Calculated properties

Compound  Space group  Case  measured  Theory  Remark  Result
CoPd2Zn  P4mm  (001) in-plane biaxial strain of +0.75%  -  PBEsol+DMFT  -  largest long-lived d-shell local moment in the paramagnetic state 1.530 μB; largest unscreened (instantaneous) d-shell local moment 1.797 μB; quasiparticle mass enhancement 6.259
Al2Co3Ni  Cm  -  -  HSEsol  -  DOS near E_F (about ±0.2 eV) 0.260 states/eV per atom; spin polarization near E_F -15.50 %; highest spin magnetic moment among all atomic sites 1.789 μB
CdCu2O4Sn  Pmm2  -  -  MACE-MPA-0 (machine-learned potential)  -  atomic volume 15.9 Å3/atom
AlCd2CuTe4  I-42m  -  -  r2SCAN  -  C13 39.36 GPa; C33 64.43 GPa; C44 25.22 GPa; ν_H 0.323; longitudinal acoustic velocity (polycrystalline average) 3.616 km/s; transverse elastic wave velocity in the polycrystal 1.849 km/s
Se2V5  I4/mmm  +4.5% shear deformation between [100] and [001]  -  r2SCAN  -  DOS near E_F (about ±0.2 eV) 0.805 states/eV per atom
CoGeV  P4/nmm  -  -  LDA  -  calculated band gap E_g 0.00 eV
NiO2Zn  Pmmm  -  -  PBEsol  -  atomic volume 9.2 Å3/atom
V3W2Al  P4/mmm  -  -  PET-OMat-S (machine-learned potential)  -  C44 68.06 GPa; ν_H 0.324; longitudinal acoustic velocity (polycrystalline average) 5.312 km/s; transverse elastic wave velocity in the polycrystal 2.708 km/s; Debye temperature derived from elastic moduli 369.1 K
As2GaNi7  I4/mmm  (001) in-plane biaxial strain of +1%  -  r2SCAN  -  atomic volume 12.4 Å3/atom
NiAs-type TiSe  P63/mmc  at 3 GPa  TiSe (P63/mmc) at ambient pressure: volume 17.06 Å³/atom (diffraction)  PBEsol  -  atomic volume 16.1 Å3/atom
O6PdTa2  P-42_1m  -  -  WC  doubtful: it includes the strain energy of another functional's geometry  energy relative to the P42/mnm ordering 20.46 meV/atom
ScPt2Zn  Fm-3m  -  -  PBEsol  -  formation enthalpy -0.90 eV atom⁻¹